Computed values

| compound | space group | system | method | remark | result | expt. |
|---|---|---|---|---|---|---|
| TeSe5 | P1 | - | MS2 | doubtful: it includes the strain energy of another functional's geometry | relative energy vs. the C2 ordering with 33% heteroatomic pairs -5.529 meV/atom | - |
| PbGe2SiO8 | Pmmm | - | GGA-PBE | - | formation energy from the elements -1.42 eV per atom | - |
| NaSr2AsCl2 | P-6m2 | - | GGA-PBEsol | - | computed smallest valence-to-conduction band gap at the same k-point 0.154 eV | - |
| Ge3S4Se2 | - | 2D form, at the lattice parameters of Sn3S4Se2 | GGA-PBE | doubtful | electron affinity (EA) 5.81 eV | - |
| Ta2CoCu | P4/mmm | - | r²SCAN | - | DOS within ~0.2 eV of EF 0.879 states/eV per atom; average band velocity magnitude at EF 4.209 10⁵ m/s | - |
| normal spinel dizinc stannate | - | - | GGA-PBE | - | formation energy from the elements -1.39 eV per atom | - |
| SrAgAs | P63/mmc | - | PBE+D3(BJ) | - | mean atomic volume 24.2 Å³/atom | volume 24.55 Å³/atom (diffraction) |
| silver gallate | P3m1 | - | LDA | - | crystal density 6.886 g/cm3; average nearest-neighbor distance ⟨dNN⟩ 1.913 Å; unit-cell edge length a 3.090 Å; c-axis length 6.113 Å; ⟨dNN⟩ (Ag site, 4-fold coordination) 2.257 Å | - |
| SnSSe | R3m | at the lattice parameters of WSSe | PBE+D3(BJ) | - | DOS within ~0.2 eV of EF 0.603 states/eV per atom; average band velocity magnitude at EF 6.684 10⁵ m/s | - |
| Ge3Si3N8 | Cc | +1.5% biaxial strain in the (001) plane, other dimensions held | r²SCAN | - | computed smallest valence-to-conduction band gap at the same k-point 3.263 eV | - |
| In5P3Sb2 | I-4m2 | - | r²SCAN | - | B0 56 GPa | - |
| AgPdSn | I4/mmm | - | PET-OMat-S (machine-learned potential) | without LO-TO splitting | maximum zone-center phonon frequency (no LO-TO splitting) 177 cm^-1 | - |
| PbZnSeTe | P3m1 | - | MACE-MPA-0 (machine-learned potential) | - | formation energy from the elements -0.40 eV per atom | - |
| Hf2Nb3 | Fmmm | +1.5% equibiaxial strain in (100) | GGA-PBE | - | unit-cell edge length a 3.312 Å; unit-cell edge length b 4.997 Å; c-axis length 23.92 Å; crystal density 10.66 g/cm3; average nearest-neighbor distance ⟨dNN⟩ 2.842 Å; minimum distance from Nb to its nearest neighbors 2.705 Å | - |
| In2Ga3Al3N8 | Pm | -1.5% biaxial strain in the (001) plane | GGA-PBEsol | - | longest N–X distance (X = first-shell neighbor) 2.171 Å; out-of-plane strain normal to (001) 0.806 % | - |
| RuNbMo2O10 | P4mm | - | optB88-vdW | - | DOS within ~0.4 eV of EF 0.305 states/eV per atom | - |
| AlPtCu2 | P2/m | - | GGA-PBE | - | mean atomic volume 13.6 Å³/atom | - |
| Ru2GeSi | P4/mmm | - | GGA-PBEsol | - | mean atomic volume 12.9 Å³/atom | - |
| Y2AlGaN4 | R3m | at the lattice parameters of Y2ScGaN4 | GGA-PBEsol | - | computed smallest valence-to-conduction band gap at the same k-point 1.216 eV | - |
| iron thiophosphate | C2/m | - | r2SCAN+rVV10 | not the ground state | highest spin magnetic moment among all atomic sites 3.387 μ_B | ordered moment 4.52 μB (monoclinic layered, single crystal, for Fe, 2 K, single-crystal neutron diffraction) |
| Hg2PCl | R3m | - | GGA-PBE | - | formation energy from the elements -0.15 eV per atom | - |
| Ga7AlSb8 | Pmm2 | - | LDA | - | wavenumber of the lowest-lying optical phonon at the Brillouin zone centre (negative if imaginary) 40.23 cm^-1 | - |
| ZrGeO4 | Pmmn | - | revTPSS | - | CBM effective mass 0.28 m₀ | - |
| Hf2Zr4CP5 | P3m1 | - | SevenNet-0 (machine-learned potential) | - | wavenumber of the lowest-lying optical phonon at the Brillouin zone centre (negative if imaginary) 57.09 cm^-1 | - |
| W5Mo2 | I4/mmm | - | r²SCAN | - | DOS within ~0.2 eV of EF 0.462 states/eV per atom | - |
| PbHF | F-43m | - | GGA-PBEsol | - | crystal density 7.747 g/cm3; average nearest-neighbor distance ⟨dNN⟩ 2.510 Å; unit-cell edge length a 5.797 Å; ⟨dNN⟩ (Pb site, 8-fold coordination) 2.510 Å | - |
| cadmium dichloride | R-3m | applied [0001]–[1-100] shear of +4.5% | MACE-MPA-0+D3(BJ) (machine-learned potential) | - | wavenumber of the lowest-lying optical phonon at the Brillouin zone centre (negative if imaginary) 118.0 cm^-1 | - |
| CoPd | P-6m2 | - | LAK | - | DOS within ~0.2 eV of EF 0.857 states/eV per atom; average band velocity magnitude at EF 3.637 10⁵ m/s; near-EF spin polarization -74.67 %; highest spin magnetic moment among all atomic sites 2.122 μ_B | CoPd (phase not stated): ordered moment 2 μB (for Co, neutron diffraction) |
| GaInPSb | Pmm2 | +2% biaxial strain in the (001) plane | GGA-PBE | - | energy difference ΔE with respect to the unstrained lattice 5.236 meV/atom; average in-plane stress (tensile positive) 1.489 GPa | - |
| NaYZr2O6 | Fm-3m | - | GGA-PBE | - | crystal density 4.643 g/cm3; average nearest-neighbor distance ⟨dNN⟩ 2.229 Å; unit-cell edge length a 8.235 Å; shortest interatomic distance involving Zr 2.059 Å | - |
| MoSSe | P-3m1 | - | HSE06@PBE | - | computed smallest valence-to-conduction band gap at the same k-point 2.126 eV | - |
| TiWO5 | Pmc21 | - | r²SCAN | doubtful: it includes the strain energy of another functional's geometry | formation energy from the elements -2.57 eV per atom | - |